Simulation summary

We ran HSE06 on LiNiVO4 in Imma and found that its calculated minimum direct energy gap is 4.06 eV.
We ran HSE06 on Ca4Lu2O7 in Cmcm, no. 63 and found that its calculated minimum direct energy gap is 5.35 eV.
When InAlSi2Te6 in I4/mcm is calculated with HSE06, the calculated minimum direct energy gap is 0.80 eV.
When La2SiO5 in P21/c is calculated with HSE06, the calculated minimum direct energy gap is 6.27 eV, the calculated Eg^SOC is 6.20 eV, the density ρ is 5.45 g/cm3 and the E_compound − E_competing phases is -35 meV/atom. Measurements on it find an optical gap of 4.94 eV (undoped, indirect Tauc plot, diffuse reflectance).
We ran HSE06+D3 on tetragonal AgI in P4/nmm, no. 129 and found that its calculated minimum direct energy gap is 2.27 eV, its calculated Eg^SOC is 1.94 eV, its density ρ is 6.65 g/cm3 and its E_compound − E_competing phases is 13 meV/atom. When AgI (P63mc) is measured, the band gap is 2.8 eV. When AgI (cubic) is measured, the density is 5.683 g/cm³ (303 K). When AgI (phase not stated) is measured, the band gap is 2.8 eV (direct).
When cubic perovskite BaZrO3 is calculated with HSE06, the calculated minimum direct energy gap is 4.99 eV, the density ρ is 6.23 g/cm3 and the E_compound − E_competing phases is -48 meV/atom. Experiment gives it a smallest direct gap of 4.86 eV (cubic perovskite, UV-visible transmittance) and a density of 6.232 g/cm³ (perovskite type, X-ray cell volume).
We ran HSE06 on Li17N6H in P31m, no. 157 and found that its calculated minimum direct energy gap is 2.65 eV, its density ρ is 1.66 g/cm3 and its E_compound − E_competing phases is 13 meV/atom.
We ran HSE06 on layered perovskite Sr2Nb2O7 in Cmc21, no. 36 and found that its calculated minimum direct energy gap is 4.41 eV. Measurements on Sr2Nb2O7 (Cmc21) find a band gap of 3.9 eV (layered perovskite).
When Sr2SnO4 in Pbam is calculated with HSE06, the calculated minimum direct energy gap is 4.26 eV, the density ρ is 5.76 g/cm3 and the E_compound − E_competing phases is 32 meV/atom. Experiment gives Sr2SnO4 (Cmce) an optical gap of 4.6 eV (roughly, at an unstated temperature, by optical absorption).
When Ca2HfO4 in Pbam, no. 55 is calculated with HSE06, the calculated minimum direct energy gap is 5.48 eV.
When SnSbF7 in P-1, no. 2 is calculated with HSE06, the calculated minimum direct energy gap is 4.77 eV.
When ordered MgIn0.2Ga1.2Al0.6Te4 in C2, no. 5 is calculated with HSE06, the calculated minimum direct energy gap is 2.40 eV and the calculated Eg^SOC is 1.97 eV.
When Lu3BiS6 in Ia-3, no. 206 is calculated with HSE06, the calculated minimum direct energy gap is 2.64 eV and the calculated Eg^SOC is 1.82 eV.
When Cs2KYH6 in Fm-3m, no. 225 is calculated with HSE06, the calculated minimum direct energy gap is 3.90 eV and the calculated Eg^SOC is 3.89 eV.
When Cs2Cu2TiSnO6 in P21/m, no. 11 is calculated with HSE06, the calculated minimum direct energy gap is 2.70 eV and the calculated Eg^SOC is 2.52 eV.
We ran HSE06 on Ag2CuNbTe4 in P-42m, no. 111 and found that its calculated minimum direct energy gap is 1.97 eV and its calculated Eg^SOC is 1.41 eV.
When K2SnTe5 in I4/mcm, no. 140 is calculated with HSE06, the calculated minimum direct energy gap is 1.05 eV and the calculated Eg^SOC is 0.96 eV.
When BeInAlSiP4 in I-4 is calculated with r2SCAN, the calculated minimum direct energy gap is 1.61 eV.
We ran PBEsol on β-K2SO4 and found that its calculated minimum direct energy gap is 5.42 eV.
When double perovskite Sr2GdRuO6 is calculated with HSE06, the calculated minimum direct energy gap is 2.51 eV.
We ran HSE06 on La6Sc4Al5SiO23N in C2, no. 5 and found that its calculated minimum direct energy gap is 3.60 eV, its calculated Eg^SOC is 3.56 eV, its density ρ is 5.06 g/cm3 and its E_compound − E_competing phases is 24 meV/atom.
We ran HSE06 on ordered In0.5Ga0.5N in P3m1, no. 156 and found that its calculated minimum direct energy gap is 0.79 eV and its calculated Eg^SOC is 0.78 eV. Experiment gives In0.5Ga0.5N (alloy, wurtzite, P63mc) a band gap of 1.75 eV (film, 295 K, optical absorption).
We ran HSE06 on CaGe38TcTe8Se32 in P1, no. 1 and found that its calculated minimum direct energy gap is 1.18 eV.
When Tl2CaSe2 in R-3m is calculated with HSE06, the calculated minimum direct energy gap is 1.69 eV and the calculated Eg^SOC is 1.28 eV.
We ran HSE06 on InAsO4 in Pbcn, no. 60 and found that its calculated minimum direct energy gap is 3.55 eV and its calculated Eg^SOC is 3.53 eV.
When InRe3N6 in P31 is calculated with HSE06, the calculated minimum direct energy gap is 1.10 eV and the calculated Eg^SOC is 1.01 eV.
When KTaMoO6 in Pnma, no. 62 is calculated with HSE06, the calculated minimum direct energy gap is 4.04 eV, the calculated Eg^SOC is 3.97 eV, the density ρ is 4.61 g/cm3 and the E_compound − E_competing phases is 8 meV/atom.
When SbF3 in Ama2, no. 40 is calculated with HSE06, the calculated minimum direct energy gap is 6.34 eV and the calculated Eg^SOC is 5.81 eV. In experiments on SbF3 (Ama2), the optical gap is 4.3 eV (UV-vis-NIR absorption edge).
We ran r2SCAN on CaSb2O4 in P21/m, no. 11 and found that its calculated minimum direct energy gap is 3.31 eV.
We ran r²SCAN+rVV10 on ordered IrTe1.5Se1.5 in Fdd2, no. 43 and found that its calculated minimum direct energy gap is 0.23 eV.
We ran r2SCAN on Ba8Bi3AsSe2 in C2, no. 5 and found that its calculated minimum direct energy gap is 1.19 eV.
We ran HSE06 on CsCd2F5·2H2O in Immm and found that its calculated minimum direct energy gap is 5.82 eV.